Calculations on monoclinic KO3Cl with HSE06@PBE yield a calculated smallest direct gap of 7.153 eV. As measured, KO3Cl (P21/m) has a band gap of 8.0 eV (reflection and photoemission yield spectra).

With rev-vdW-DF2, we obtain for the hafnium tin zirconium selenide HfSn2ZrSe8 in P3m1 a calculated smallest direct gap of 0.794 eV.

With HSE, we obtain for Ba2SeH2 in I4/mmm a calculated smallest direct gap of 3.009 eV.

With r²SCAN, we obtain for PtGaAlTl6O8 in F-43m a calculated smallest direct gap of 1.134 eV.

With HSE06+D3, we obtain for C6N12O16 in P21/c a calculated smallest direct gap of 4.206 eV.

With mTASK, we obtain for SnGe2SiSe8 in P-4 ((100) biaxial strain, ε = -0.5%) a calculated smallest direct gap of 2.885 eV.

Calculations on the magnesium cadmium sulfide Mg3CdS4 in P-43m with GW (G0W0@HSE06) yield a calculated smallest direct gap of 4.610 eV and a median energy of the optical transitions of 8.746 eV.

With r2SCANh, we obtain for the gold rhodium oxide AuRhO2 in P63/mmc a calculated smallest direct gap of 2.444 eV.

Calculations on monoclinic NaSbS2 (C2/c starting geometry) with GGA-PBEsol yield a calculated smallest direct gap of 0.512 eV. When NaSbS2 (alloy, Fm-3m) is measured, the smallest direct gap is 2.0 eV (film, optical absorption).

Calculations on SnCd2GeP2As2 in C2 with HSE yield a calculated smallest direct gap of 0.900 eV.

With GGA-PBEsol, we obtain for the indium aluminum sulfide InAlS3 in P63/mmc ((10-10) biaxial strain, ε = +1%) a calculated smallest direct gap of 1.108 eV.

Calculations on the hafnium titanium oxide Hf3TiO8 in R-3m (at 4 GPa) with HSE yield a calculated smallest direct gap of 3.722 eV.

Calculations on F in Cmce with GW (G0W0@HSE06) yield a calculated smallest direct gap of 10.90 eV.

With HSE, we obtain for the copper bismuth aluminum selenide Cu2BiAlSe4 in I-42m a calculated smallest direct gap of 1.502 eV and a median energy of the optical transitions of 4.937 eV.

Calculations on VPO5 in P42/mbc with evGW0@r2SCAN yield a calculated smallest direct gap of 4.455 eV.

Calculations on tetragonal pentaerythritol (C5H12O4) with LDA yield a calculated smallest direct gap of 5.006 eV.

Calculations on the strontium zinc oxide SrZnO2 in R-3m with vdW-DF2 yield a calculated smallest direct gap of 2.545 eV. Experiment gives SrZnO2 (Pnma) a band gap of 3.95 eV (nanostructure, optical absorption edge).

Calculations on C10H6Se2 in P-1 with TPSSh yield a calculated smallest direct gap of 3.124 eV.

With r²SCAN, we obtain for the magnesium zinc selenide MgZnSe2 in I-42d a calculated smallest direct gap of 2.603 eV.

With r²SCAN, we obtain for scheelite-type WBaO4 ((100) biaxial strain, ε = -2%) a calculated smallest direct gap of 5.092 eV.

Calculations on HgZn4S4Te in Cm with HSE yield a calculated smallest direct gap of 1.204 eV.

Calculations on WMo3SSe7 in Pm with HSEsol yield a calculated smallest direct gap of 1.711 eV.

Calculations on the zirconium platinum tin selenide ZrPtSnSe6 in P3m1 with MGGAC yield a calculated smallest direct gap of 1.019 eV.

With rMS-RPBEl, we obtain for C22H12S2 in P21 (at 2 GPa) a calculated smallest direct gap of 1.601 eV.

With HSE, we obtain for the rubidium barium tin selenide Rb2BaSn2Se4 in C2/m a calculated smallest direct gap of 1.261 eV.

With GW (G0W0@HSE06), we obtain for the sodium lanthanum silver chloride NaLaAg2Cl6 in R3 (at 6 GPa) a calculated smallest direct gap of 5.127 eV.

Calculations on Cs5AuAs2 in R-3m with evGW0@PBEsol yield a calculated smallest direct gap of 1.979 eV.

With HSE12, we obtain for the sodium scandium telluride NaScTe2 in R-3m a calculated smallest direct gap of 2.470 eV and a hole mass (harmonic mean over directions) of 0.295 m_e.

Calculations on AlGa6N2As5 in Cm with B1WC yield a calculated smallest direct gap of 0.853 eV.

Calculations on C18H10Cl2 in P-1 (at 3 GPa) with HISS yield a calculated smallest direct gap of 1.710 eV and a hole mass (harmonic mean over directions) of 1.954 m_e.

Calculations on Sn2SeTe in Cm (+1% strain applied along the [100] axis) with B3LYP yield a calculated smallest direct gap of 1.595 eV.

With HSE, we obtain for Na2K2PoS in P4/nmm a calculated smallest direct gap of 2.101 eV.